Simulation summary

Within r²SCAN, the (010) CaMg5Cu2 surface in Immm, no. 71 (film thickness 4.1 Å) is found to have a mean distance to the nearest neighbour of 2.719 Å, a distance between the film's outermost nuclei of 2.937 Å and a shortest distance between two atoms of 2.646 Å.

Within PBEsol, Ag5Cu in P4/mmm is found to have a density of states within about 0.4 eV of the Fermi level of 0.272 states/eV per atom.

Within TASK, the (110) Ga2AsSb surface in I-42d, no. 122 (film thickness 6.3 Å) is found to have an ionization potential of 4.92 eV.

RuNi2Cu2Al5 in P4/mmm was studied in r²SCAN, where its volume equals 12.6 Å³/atom.

Within HSE06, a Ge substitutional on Si in B20 NiSi (site fraction 1/16) is found to have a density of states within about 0.4 eV of the Fermi level of 0.253 states/eV per atom.

A neutral vacancy on the Au sublattice (site 4 of 5) in PtAu15 in P-6m2, no. 187 (supercell size: 32 atoms) was studied in r²SCAN, where its density of states within about 0.4 eV of the Fermi level equals 0.299 states/eV per atom.

The (10-10) surface of Nb4W3Mo2 in P-3m1 (11.7 Å film) was studied in r²SCAN (remark: doubtful), where its density of states within about 0.2 eV of the Fermi level equals 0.767 states/eV per atom.

ZrMn3In6 in Pm, no. 6 was studied in r²SCAN, where its magnetic moment equals 1.15 μB/atom.

Within HSE06, TiNb3S6 in P6_322, no. 182 is found to have a largest spin moment on one atom of 0.874 μB.

Within MS1, the (001) surface of rock-salt SnSe in Fm-3m (14.9 Å film) is found to have an electron affinity of 3.82 eV. In experiments on SnSe (orthorhombic (GeS-type, Pnma)), the electron affinity is 4.03 eV ((100) face, photoemission plus optical absorption).

Tl2MnBrCl5 in I4mm, no. 107 was studied in PBEsol+DMFT, where its largest lasting moment of a d shell in the paramagnet equals 3.186 μB and its largest instantaneous moment of a d shell equals 3.399 μB.

A neutral vacancy on the O sublattice (site 1 of 2) in MgIn2GeO6 in R3, no. 146 (supercell size: 40 atoms) was studied in LDA, where its calculated widest gap near the Fermi level equals 1.353 eV and its calculated gap between filled and empty levels equals 1.353 eV.

LuS2 in C2/m was studied in HSE06, where its electron effective mass equals 0.40 m_e.

Within r²SCAN, Ti3Pt2NiGe3 in Imm2, no. 44 is found to have a volume of 16.6 Å³/atom.

Within r²SCAN, the (100) surface of Hf2Zr2CN in Cmmm (7.5 Å film) is found to have a density of states within about 0.2 eV of the Fermi level of 0.742 states/eV per atom.

Within rVV10, TaMoSe4 in Pmma is found to have a density of states within about 0.4 eV of the Fermi level of 0.574 states/eV per atom, a shear modulus (Hill average) of 26.22 GPa, a Young's modulus (Hill average) of 66.20 GPa and a Poisson's ratio (Hill average) of 0.262.

Within r²SCAN, Ba2SnSiS6 in C2, no. 5 is found to have an onset of strong absorption (10 per μm) of 3.361 eV, a reflectance at 589 nm of 17.57 %, a refractive index at 589 nm of 2.443, an extinction coefficient at 589 nm of 0.000, a refractive index at 193 nm of 2.487 and an extinction coefficient at 193 nm of 1.542.

Within HSEsol, the (110) ZrTi2C3 surface in I4/mmm, no. 139 (film thickness 8.9 Å) (remark: doubtful: it includes the strain energy of another functional's geometry) is found to have a surface energy of 1.80 J/m2.

A Pb substitutional on In (site 1 of 5) in In5Ga3Te2Se6 in P1, no. 1 (site fraction 1/10) was studied in rVV10, where its substitution energy equals 1.05 eV.

Within sX-LDA, a nanosheet of WSSe in Pnnm, no. 58 (layer number N = 1) is found to have an electron affinity of 3.94 eV.

The (101) surface of Mg5Pt3 in I4/mcm (7.0 Å film) was studied in r²SCAN, where its work function equals 3.66 eV.

Ti6C3O2 in C2/m, no. 12 was studied in SCAN+rVV10 (remark: doubtful: it includes the strain energy of another functional's geometry), where its formation energy equals -1.75 eV/atom.

Within HSE06, the (11-20) Hf2VCN2 surface in P3m1, no. 156 (film thickness 9.4 Å) is found to have a density of states within about 0.2 eV of the Fermi level of 0.257 states/eV per atom.

Within HSE06, neutral Li at an interstitial site in Ca2SnGeSe4 in P2/m, no. 10 (pure-element reservoirs, 32-atom supercell) (remark: doubtful: it includes the strain energy of another functional's geometry) is found to have a formation energy of 0.13 eV.